## CdGa2S4 (Fd-3m), on the lattice of CdAl2S4
PBEsol results
lowest optical phonon at the zone centre (negative if imaginary): 67.39 cm⁻¹
mean electronic relative permittivity: 7.821
long-wavelength refractive index (mean over directions): 2.797
birefringence (extraordinary less ordinary index): 0.000
observed: unstrained CdGa2S4 (I-4): refractive index 2.3 (in the basal plane); unstrained CdGa2S4 (I-4): electronic permittivity 6.2 (along c, 300 K)

## LaBiTi2O6 (P4/mmm), pressure: 8 GPa
PBE results
density of states within about 0.2 eV of the Fermi level: 0.559 states/eV per atom

## Ni2AuSn (Cmcm), -2.4% biaxial strain in the (001) plane
PBEsol results
density of states within about 0.2 eV of the Fermi level: 0.520 states/eV per atom
mean in-plane stress, positive in tension: -6.519 GPa

## CdPbO2 (P4mm)
TPSS results
mean electron mass: 0.68 m_e

## GeS (P63mc)
PBE results
volume: 26 Å³/atom
observed: GeS (Pnma): volume 20.48 Å³/atom (diffraction)

## ZrSe2 (P42/nmc)
HSE06@PBE results
calculated band gap: 1.2 eV
observed: ZrSe2 (P-3m1): band gap 1.2 eV

## GeSi2N4 (Imma), (001) biaxial strain, ε = +1.6%
PBEsol results
lattice constant a: 5.673 Å
lattice constant b: 5.694 Å
lattice constant c: 7.822 Å
density: 4.858 g/cm³
mean distance to the nearest neighbour: 1.835 Å
shortest distance from Ge to its first shell of neighbours: 1.965 Å

## Ca4Sb2O (I4/mmm), at the lattice parameters of Ca4As2O
PBE results
lowest optical phonon at the zone centre (negative if imaginary): 84.03 cm⁻¹

## ordered In0.25Al0.75N (P3m1), pressure: 4 GPa
PBEsol results
lattice constant a: 3.184 Å
lattice constant c: 10.39 Å
density: 4.585 g/cm³
mean distance to the nearest neighbour: 1.901 Å
shortest distance from N to its first shell of neighbours: 1.861 Å
longest distance from N to its first shell of neighbours: 2.166 Å

## HfTiSn3S5Se5 (P3m1)
PBE0 results
calculated smallest direct gap: 1.451 eV

## CuSn (P6/mmm), (0001) biaxial strain, ε = +1.2%
r2SCAN+rVV10 results
density of states within about 0.2 eV of the Fermi level: 0.382 states/eV per atom
energy relative to the unstrained cell: 1.778 meV/atom
mean in-plane stress, positive in tension: 0.973 GPa

## YTaSe2Te2 (P-6m2)
LDA results
density of states within about 0.2 eV of the Fermi level: 0.920 states/eV per atom

## BaV3O8 (P21/m)
PBE+U results
volume: 14 Å³/atom

## tetragonal TaRu, Cmmm starting structure
r2SCAN results
calculated band gap: 0.0 eV

## Mo4BCP2 (P-3m1)
PBE results
energy of formation: -0.3 eV/atom

## BaCd3S4 (Pm-3m)
PBE results
bulk modulus: 54 GPa

## ordered In0.75Ga0.25Te0.25Se0.75 (P3m1), strained +0.75% in shear between [11-20] and [1-100]
HSE06@PBE results
calculated smallest direct gap: 0.619 eV

## orthorhombic tridymite (SiO2) (C2221)
MACE-MPA-0 (machine-learned potential) results
volume: 16 Å³/atom
observed: volume 15.08 Å³/atom (diffraction)

## C14 TiMn2, (0001) biaxial strain, ε = -2.25%
LDA results
density of states within about 0.4 eV of the Fermi level: 1.272 states/eV per atom
energy relative to the unstrained cell: 13.51 meV/atom
mean in-plane stress, positive in tension: -8.900 GPa

## Pd2Au3In2Ge3 (P2/m)
PET-OMat-S (machine-learned potential) results
lowest optical phonon at the zone centre (negative if imaginary): -25.32 cm⁻¹

## Ga5AlP4As2 (Cm), (100) biaxial strain, ε = -1.5%
PBEsol results
lattice constant a: 17.19 Å
lattice constant b: 3.841 Å
lattice constant c: 7.686 Å
density: 4.360 g/cm³
mean distance to the nearest neighbour: 2.359 Å
shortest distance from As to its first shell of neighbours: 2.414 Å

## K4ZrCO6 (Imm2)
PBEsol results
density: 2.807 g/cm³
mean distance to the nearest neighbour: 1.945 Å
lattice constant a: 6.768 Å
lattice constant b: 10.22 Å
lattice constant c: 6.084 Å
mean distance from the Zr site to its 3 nearest neighbours: 1.951 Å

## ZnSn3O4 (P4mm)
rev-vdW-DF2 results
mean electron mass: 0.57 m_e

## FeGe2V2O8 (P21/c)
PBE+U results
lattice constant a: 5.916 Å
lattice constant b: 5.050 Å
lattice constant c: 10.51 Å
β of the conventional cell: 92.60 °

## Sr2CaF6 (Immm)
r2SCAN results
mean electron mass: 0.54 m_e

## NbCo2Al (P4/mmm)
PBE results
remark: without LO-TO splitting
top optical phonon: 336 cm-1

## TiSnSSe3, atomically thin sheet, +2% uniaxial strain along the shortest lattice vector
PBEsol results
density of states within about 0.2 eV of the Fermi level: 0.231 states/eV per atom
energy relative to the unstrained cell: 2.505 meV/atom
uniaxial stress, positive in tension: 1.068 N/m

## SrSe2 (I4/mmm), at the lattice parameters of CaSe2
PBE+D3(BJ) results
lowest optical phonon at the zone centre (negative if imaginary): 97.95 cm⁻¹

## ordered Hg0.8Zn0.2S0.4Se0.6 (Imm2), at the lattice parameters of Cd4ZnS2Se3
PBEsol results
mean distance to the nearest neighbour: 2.475 Å
mean distance from the Hg site to its 4 nearest neighbours: 2.598 Å

## ordered Mg0.5Cd0.25Zn0.25O (Pm)
PBE results
hole mass (harmonic mean over directions): 0.848 m_e
shear modulus (Hill average): 36.74 GPa
Young's modulus (Hill average): 99.21 GPa
Poisson's ratio (Hill average): 0.350
longitudinal speed of sound in a polycrystal: 5.939 km/s

## 3C-SiC, -1.2% uniaxial strain parallel to [001]
EDIP (force field) results
energy relative to the unstrained cell: 1.525 meV/atom
uniaxial stress, positive in tension: -3.916 GPa

## YIn2N3 (P-3m1)
PBE results
remark: doubtful
static permittivity: 45